We ran PBEsol on MoWO5 in I4mm (on the lattice of HfWO5) and found that its average DOS within approximately ±0.2 eV of the Fermi level is 0.443 states/eV per atom. When 4H-SiC in P63mc, hexagonal (P63mc symmetry prior to optimization) is calculated with rev-vdW-DF2, the formation enthalpy is -0.26 eV/atom. Measurements on it find a formation enthalpy of -66.6 kJ/mol, or -0.345 eV/atom (4H). When GeF2 in P212121, orthorhombic (biaxial ε∥ = -3%, (100) plane) is calculated with rev-vdW-DF2, the first-shell F bond distance (max.) is 1.921 Å and the (100) out-of-plane strain is 5.684 %. When MgZn2Se3 in Immm is calculated with revPBE (remark: doubtful), the average DOS within approximately ±0.2 eV of the Fermi level is 0.071 states/eV per atom. When RuIn3 in P42/mnm, tetragonal (uniaxial [110] strain of -1.5%) is calculated with PBE, the ΔE vs. the undeformed cell is 2.102 meV atom⁻¹ and the σ (uniaxial, tension positive) is -1.917 GPa. We ran PBE on TiSi2C3 in P63mc, hexagonal and found that its lowest optical-branch frequency at the BZ center (negative for an imaginary mode) is 58.42 cm^-1. When Al2SeS in P-6m2, hexagonal is calculated with r2SCAN+D3(BJ), the calculated smallest valence-to-conduction band gap at the same k-point is 2.722 eV. We ran optB88-vdW on Hf3Se4Te2 in C2/m (at 1.5 GPa) (remark: doubtful: the gap is so narrow that the bands may be crossed or inverted) and found that its calculated smallest valence-to-conduction band gap at the same k-point is 0.947 eV. We ran optB86b-vdW on SiGe5C2 in P3m1, trigonal and found that its calculated band gap Eg is 0.00 eV. We ran r2SCAN on LuAgSSe in I41md, tetragonal and found that its mh* (harmonic average over directions) is 0.527 m_e. We ran LDA on SnClF in P63/mmc, hexagonal and found that its mean atomic volume is 29.7 A^3/atom. In experiments on SnClF (Pnma), the volume is 22.59 Å³/atom (diffraction). When Mo6GaAs in Pm-3, cubic ((001)-plane biaxial strain: +2%, cell clamped out of plane) is calculated with PBE, the ΔE vs. the undeformed cell is 19.00 meV atom⁻¹ and the mean in-plane normal stress in the tension-positive convention is 9.851 GPa.